DFT results

Q: What does G₀W₀@r²SCAN give for Sc<sub>3</sub>Pt<sub>2</sub>Rb<sub>3</sub>S<sub>10</sub> (space group No. 8) (start: r²SCAN)?
A: The smallest direct quasiparticle gap from G0W0 on top of r2SCAN is 2.73 eV and the offset of the smallest direct gap above the band gap in G0W0 starting from r2SCAN is 0.04 eV.

Task: estimate the r²SCAN result for PtCu<sub>2</sub>Se<sub>6</sub> (space group No. 58).
Answer: volumetric mass density 7.33 g/cc, energy above the lowest-energy combination of other phases 45 meV atom⁻¹ and cohesive energy per atom 3.38 eV atom⁻¹

Q: What does r²SCAN+rVV10 give for MoHfCaO<sub>6</sub> (space group No. 18)?
A: The formation enthalpy is -3.1 eV atom⁻¹.

Q: What does HSE give for CuGaTe<sub>2</sub> (copper gallium ditelluride) (space group No. 33)?
A: The calculated E<sub>g</sub>^dir is 1.39 eV.
In experiments on CuGaTe2 (chalcopyrite, I-42d), the band gap is 1.18 eV.

Task: estimate the r²SCAN+rVV10 result for AuCdCsS<sub>2</sub> (space group No. 67).
Answer: bulk modulus B<sub>0</sub> 26 GPa

Task: estimate the r²SCAN result for GaCuLi<sub>2</sub>P<sub>2</sub> (space group No. 122).
Answer: formation enthalpy -0.6 eV atom⁻¹

Task: estimate the r²SCANh result for LiCoPO<sub>4</sub> (lithium cobalt(II) phosphate) (space group No. 62).
Answer: volume per atom 10 Å^3/atom
In the lab, LiCoPO4 (Pnma) shows a volume of 10.15 Å³/atom (243 K, diffraction).

Q: What does GGA-PBE give for NaV2H7 (space group Cmcm)?
A: The volumetric mass density is 3.19 g/cc, the energy above the lowest-energy combination of other phases is 49 meV atom⁻¹, the cohesive energy per atom is 2.89 eV atom⁻¹ and the DOS at the Fermi level is 0.32 per eV per atom.

Task: estimate the r²SCAN+rVV10 result for RuClF<sub>4</sub> (space group No. 12).
Answer: magnetization M 0.0 μB/atom

Task: estimate the r²SCAN result for SnNiTe (space group No. 31).
Answer: volume per atom 22 Å^3/atom

Q: What does r²SCAN give for Y<sub>2</sub>RbSbO<sub>5</sub> (space group No. 69)?
A: The calculated E<sub>g</sub>^dir is 3.17 eV.

Task: estimate the GGA-PBE result for Sn<sub>3</sub>CoFe<sub>2</sub> (space group No. 65).
Answer: volume per atom 18 Å^3/atom

Task: estimate the r²SCAN result for FeSbS (space group No. 14).
Answer: volumetric mass density 7.06 g/cc, energy above the lowest-energy combination of other phases 114 meV atom⁻¹ and cohesive energy per atom 3.64 eV atom⁻¹
When it is measured, the density is 6.72 g/cm³ (gudmundite, mineral, specific gravity).

Task: estimate the r²SCAN result for AuGd (space group No. 71).
Answer: volume per atom 24 Å^3/atom
In experiments on AuGd (Pm-3m), the volume is 23.35 Å³/atom (diffraction).

Q: What does HSE give for LiAlSiO4 (space group I-4)?
A: The formation enthalpy is -2.9 eV atom⁻¹.
In experiments on LiAlSiO4 (eucryptite), the formation enthalpy is -507.1 kcal/mol (298 K).

Q: What does r²SCAN give for Sn<sub>2</sub>Re<sub>3</sub>W<sub>5</sub>Ta<sub>10</sub> (space group No. 166)?
A: The bulk modulus B<sub>0</sub> is 246 GPa.